Computed values

Experimentally, SiO2 (P3121) has a volume of 12.56 Å³/atom (diffraction). Within non-SCC DFTB (tight binding), low quartz (SiO2) is found to have an atomic volume of 12.3 Å³/atom.
Within DFT-PBEsol, NaIn2 [Fd-3m, No. 227] is found to have an atomic volume of 27.1 Å³/atom.